According to r²SCAN, Mg$_{2}$PtO$_{4}$ [Cmmm] has a volume of 11.1 Å³ per atom.
At the r2SCAN+rVV10 level, KNO$_{2}$ [P2$_{1}$/c] shows an energy of formation of -1.03 eV per atom. When KNO2 (orthorhombic) is measured, the formation enthalpy is -369.82 kJ/mol (298.15 K).
At the r²SCAN level, RaIr2Si2 [I4/mmm] shows a volume of 21.7 Å³ per atom.
According to r²SCAN, Th$_{3}$Si$_{2}$ [P4/mbm] has an energy of formation of -0.68 eV per atom. Experiment gives it a formation enthalpy of -284.9 kJ/mol (tetragonal, 298 K).
At the HSE level, NpO$_{3}$ [I4/mcm] shows a volume of 18.0 Å³ per atom.
According to our DFT code (PBEsol), HfO2: the (−111) surface of monoclinic HfO2 with 2 F, 2 N, 1 O and 1 H added, structure 11a48f has an energy from the start of -0.64 eV.
According to r²SCAN, Pb$_{2}$Bi$_{2}$Te$_{5}$ [P$\bar{3}$m1] has an energy of formation of -0.31 eV per atom. Experimentally, it has a formation enthalpy of -225 kJ/mol.
According to r²SCAN, BaAl$_{2}$ [Imma] has a net moment of 0.00 μB per atom.
According to r2SCAN+rVV10, Zn(H$_{2}$PO$_{2}$)$_{2}$ [Pmma] has a theoretical band gap of 4.64 eV.
According to VASP (tuned hybrid, single points), a hole in corundum-structured In$_{2}$O$_{3}$ under strains of −1.6% and −1% has a self-trapping energy of 0.365 eV, a hopping barrier of 0.218 eV and an optical depth of 1.60 eV.
At the r²SCAN level, Ta$_{4}$VC$_{5}$ [I4/m] shows a density of 12.81 g/cm³, an energy above competing phases of 21 meV/atom and a states at Fermi level of 0.34 per eV per atom.
At the r²SCAN level, LuPtIn [P$\bar{6}$2m] shows a net moment of 0.00 μB per atom.
At the r²SCAN level, NaYF$_{4}$ [P4/nbm] shows an energy of formation of -4.01 eV per atom. In experiments on NaYF4 (alloy, P-6), the formation enthalpy is -2311 kJ/mol (298 K, oxide melt solution calorimetry).
At the r²SCAN level, Tm$_{5}$Pd$_{2}$Tl [I4/mcm] shows an energy of formation of -0.65 eV per atom.
According to r2SCAN+rVV10, the (0001) surface plane of PbGeO$_{3}$ [R$\bar{3}$] has a semilocal ionisation energy of 4.90 eV and a semilocal electron affinity of 1.72 eV.
According to r²SCAN, BaCuSi [P2$_{1}$3] has a net moment of 0.00 μB per atom.
According to r2SCAN+D4, ZnGa$_{2}$Br$_{4}$ [Fddd] has a net moment of 0.00 μB per atom.
At the r²SCAN level, the (112) surface plane of Ta$_{2}$Si [I4/mcm] shows a work function of 4.08 eV.
According to r2SCAN+D4, Ag2ZnCl4 [Fddd] has an energy of formation of -0.96 eV per atom.
At the HSE06+D3 level, BiSbCl$_{6}$ [R3] shows a volume of 31.3 Å³ per atom.
According to r²SCAN, Na5O(OH)3 [Cm] has an energy of formation of -1.38 eV per atom.
At the HSE (33% exact exchange) defect energies in mass action level, Be-doped GaAs (10^18.8 cm⁻³) grown at 800 °C with an anion share of 0.6 shows a log10 of the holes per cm³ of 18.80 and a supersaturation of -0.512 eV.
At the r²SCAN level, Lu$_{2}$PtH$_{2}$ [P$\bar{3}$m1] shows a density of 11.90 g/cm³, a cohesive energy of 4.61 eV/atom and a states at Fermi level of 0.49 per eV per atom.
According to r²SCAN, the (111) surface plane of Cr3Si-type Mo$_{3}$Al has a surface energy of 3.32 J/m².
At the r2SCAN+rVV10 level, ZnBeSe$_{2}$ [Pna2$_{1}$] shows a volume of 19.6 Å³ per atom.
According to r²SCAN, CaY2Cu4 [Immm] has a volume of 20.8 Å³ per atom.
At the r²SCAN level, the hydrogen interstitial (H$_\text{i}$) in TaW$_{2}$B$_{4}$ [Immm] shows a binding energy of one added H atom of -1.74 eV, a volume that one added H atom takes up of 2.9 Å³ and a change of the cell's net moment with one H atom added of 0.00 μB.
According to our DFT code (r2SCAN), Zn-doped GaAs (10^19.89 cm⁻³) grown at 700 °C with an anion share of 1 has a log10 of the holes per cm³ of 19.89, a log10 of the compensating charge per cm³ of 17.48, a log10 of the solubility per cm³ of 20.07 and a supersaturation of -0.0797 eV.
At the vdW-DF3-opt2 level, LaBi$_{3}$O$_{4}$I$_{4}$ [Amm2] shows a density of 7.42 g/cm³ and an energy above competing phases of 7 meV/atom.
At the HSE (33% exact exchange) defect energies in mass action level, a crystal of SnO with sodium doping of 10^18.85 per cm³, thermally annealed at 275 °C following 450 °C growth at anion share 1 under hydrogen at 10^−2.5 bar (remark: hydrogen from H2 or its compound with the anion, whichever gives it the lower chemical potential; in holes, at the solubility limit) shows a log10 of the doping limit per cm³ of 18.90.
At the r2SCAN+rVV10 level, BaPtAu [P6$_{3}$/mmc] shows an energy of formation of -0.70 eV per atom.
According to DD-RSH-CAM, orthorhombic perovskite ScAlO$_{3}$ has a theoretical excess of the least direct gap over the band gap by DD-RSH-CAM of 0.18 eV.